DFT results

| compound | space group | theory | result | observed |
|---|---|---|---|---|
| Eu₂BS₃Br | No. 11 | r2SCAN+rVV10 | mean atomic volume 23 A^3/atom | - |
| Ca₃Mn₂FeGe₃ | No. 59 | r2SCAN meta-GGA | maximum local moment m_max 3.84 Bohr magnetons; saturation magnetisation μ_0M_s 0.00 T; magnitude of the spin polarization at the Fermi level 0.0 %; energy of the lowest non-ferromagnetic order relative to the ferromagnetic state -190.6 meV per magnetic atom | - |
| Cs₂TeO₃ (cesium tellurite) | No. 173 | DFT (PBE) | ΔE_f -1.5 eV per atom | - |
| YbHCl | P4/nmm | r2SCAN meta-GGA | K_0 49 GPa | - |
| Mg5Ni3Zn2 | Cmcm | r2SCAN meta-GGA | crystal density 4.53 g/cc; energy relative to competing phases 31 meV/atom; cohesive energy E_c 2.71 eV per atom; DOS at the Fermi level 0.42 per eV per atom | - |
| RbMnAs | No. 129 | r2SCAN+rVV10 | crystal density 4.58 g/cc; cohesive energy E_c 3.11 eV per atom | - |
| Na4NpO5 | I4/m | DFT (PBE) | maximum local moment m_max 0.95 Bohr magnetons; saturation magnetisation μ_0M_s 0.00 T; energy of the lowest non-ferromagnetic order relative to the ferromagnetic state -2 meV per magnetic atom | - |
| FeOCl·2H₂O | No. 1 | r2SCAN meta-GGA | ΔE_f -1.1 eV per atom | - |
| HfVMo | No. 74 | DFT (PBE) | theoretical band-gap energy 0.0 eV | - |
| NaLiAg₂S₂ | No. 115 | r2SCAN+rVV10 | S-p weight at the VB edge 67 %; valence-band-edge weight projected onto silver d orbitals 30 % | - |
| GeO2 | I-4 | DFT (PBE) | theoretical band-gap energy 3.5 eV | GeO2 (rutile, P42/mnm): band gap = 4.68 eV (10 K, optical absorption) |
| β-potassium carbonate | No. 15 | DFT (PBE) | mean atomic volume 17 A^3/atom | K2CO3 (P21/c): volume = 15.66 Å³/atom (diffraction) |
| NaMn₂InS₄ | No. 164 | r2SCAN meta-GGA | net magnetic moment μ 0.0 μ_B/atom | - |
| CsNaSnSeS | Pnma | HSE06 hybrid DFT | theoretical band-gap energy 1.1 eV | - |
| VCrAs₂ | No. 58 | r2SCAN meta-GGA | net magnetic moment μ 0.0 μ_B/atom | - |
| CaTeO4 | Pbcn | r2SCAN meta-GGA | mean atomic volume 14 A^3/atom | CaTeO4 (Pna21): volume = 16.87 Å³/atom (293 K, diffraction) |
| Ba2TaO3N | I4mm | r2SCAN meta-GGA | mean atomic volume 16 A^3/atom | - |
| VMo₂S₄ | No. 12 | DFT (PBE) | crystal density 5.44 g/cc; energy relative to competing phases 61 meV/atom; cohesive energy E_c 5.11 eV per atom; DOS at the Fermi level 0.42 per eV per atom | - |
| defect stannite HgIn₂Te₄ | - | HSEsol | mean atomic volume 34 A^3/atom | HgIn2Te4 (I-4): volume = 33.81 Å³/atom (diffraction) |
| SrHfN2 | I41/amd | HSE06 hybrid DFT | ΔE_f -1.2 eV per atom | - |
| Ti2Ga2Al3Ge | C222 | r2SCAN meta-GGA | crystal density 5.22 g/cc; energy relative to competing phases 15 meV/atom; cohesive energy E_c 4.14 eV per atom; DOS at the Fermi level 0.27 per eV per atom | - |
| TaBeBC | No. 129 | DFT (PBE) | mean atomic volume 9 A^3/atom | - |
| HoPaO₄ | No. 123 | r2SCAN meta-GGA | crystal density 9.99 g/cc | - |
| Sc2Cu | I4/mcm | DFT (PBE) | ΔE_f -0.1 eV per atom | - |